In the lab, MgCr2O4 (Fd-3m) shows a volume of 10.33 Å³/atom (diffraction).
Q: What does DFT-r2SCAN give for MgCr2O4 [Fd-3m]?
A: The volume is 10 Å³/atom.

In experiments on CoAs3 (Im-3), the volume is 17.26 Å³/atom (diffraction).
Q: What does DFT-PBE give for skutterudite CoAs3 [Im-3]?
A: The volume is 18 Å³/atom.

Measurements on FeO6Sr2W (P21/c) find a volume of 12.57 Å³/atom (diffraction).
Task: estimate the r2SCAN+U result for double perovskite FeO<sub>6</sub>Sr<sub>2</sub>W.
Answer: volume 13 Å³/atom

Q: What does DFT-r2SCAN give for Ra2SI2 [P-3m1]?
A: The volume is 48 Å³/atom.

Q: What does DFT-r2SCAN give for AlGeV<sub>6</sub> [Pm-3]?
A: The volume is 13 Å³/atom.

Experiment gives CuS2 (P21) a volume of 15.50 Å³/atom (293 K, diffraction).
Q: What does DFT-r2SCAN give for CuS<sub>2</sub> [P4<sub>2</sub>/mnm]?
A: The volume is 20 Å³/atom.

Q: What does DFT-r2SCAN give for LaTiTaO6 [C2]?
A: The volume is 13 Å³/atom.

Q: What does DFT-r2SCAN give for Ca<sub>3</sub>Li<sub>6</sub>Mg<sub>2</sub>O<sub>8</sub> [R-3m]?
A: The volume is 10 Å³/atom.

Task: estimate the DFT-PBE result for GePbSTe [R3m].
Answer: volume 28 Å³/atom

Q: What does r2SCAN+rVV10 give for Rb3Sb2 [P4/mbm]?
A: The volume is 46 Å³/atom.

Q: What does DFT-r2SCAN give for NaCaF3 [Im-3]?
A: The volume is 15 Å³/atom.

Q: What does DFT-PBE give for O<sub>6</sub>ScSr<sub>2</sub>U [I4/m]?
A: The volume is 15 Å³/atom.

Q: What does DFT-r2SCAN give for CaIrPb [Pnma]?
A: The volume is 23 Å³/atom.

Task: estimate the DFT-r2SCAN result for TlV2Se2F [P4/mmm].
Answer: volume 21 Å³/atom

As measured, F2Pb (Pnma) has a volume of 16.01 Å³/atom (diffraction).
Q: What does r2SCANh give for α-F<sub>2</sub>Pb?
A: The volume is 16 Å³/atom.

Task: estimate the r2SCAN+U result for Pb2TiReO6 [Pmm2].
Answer: volume 13 Å³/atom